{"formula": "NaHgAs", "sg": "P4/nmm, No. 129", "xc": "r²SCAN", "density [g/cm³]": 6.91, "energy above competing phases [meV/atom]": 100, "cohesive energy [eV/atom]": 1.72, "states at Fermi level [per eV per atom]": 0.08}
{"formula": "KOs2O6", "sg": "Fm-3m, No. 225", "xc": "linear response in r2SCAN", "electron-phonon coupling λ in r2SCAN": 0.19}
{"formula": "vacancy-ordered double perovskite Cs2PtCl6", "xc": "r2SCAN+rVV10", "volume [Å³/atom]": 28.9, "experimental value": "volume = 29.35 Å³/atom (diffraction)"}
{"formula": "ReSi2O3(PO4)3", "sg": "P-1, No. 2", "xc": "r2SCAN+rVV10", "formation energy [eV/atom]": -2.40}
{"formula": "Ca2La4Ge2I7", "sg": "C2/m", "xc": "r2SCAN+rVV10", "density [g/cm³]": 4.90, "cohesive energy [eV/atom]": 4.21, "states at Fermi level [per eV per atom]": 0.335}
{"formula": "Ba3YSb2O9", "sg": "P-3m1, No. 164", "xc": "r²SCAN", "volume [Å³/atom]": 15.1}
{"formula": "ReO2", "sg": "P42/mnm", "xc": "r²SCAN", "density [g/cm³]": 11.18, "energy above competing phases [meV/atom]": 145, "cohesive energy [eV/atom]": 5.91, "states at Fermi level [per eV per atom]": 0.39, "experimental value": "ReO2 (phase not stated): density = 11.4 g/cm³ (298 K)"}
{"formula": "RbIrPbH6", "sg": "R3m, No. 160", "xc": "r²SCAN", "volume [Å³/atom]": 15.1}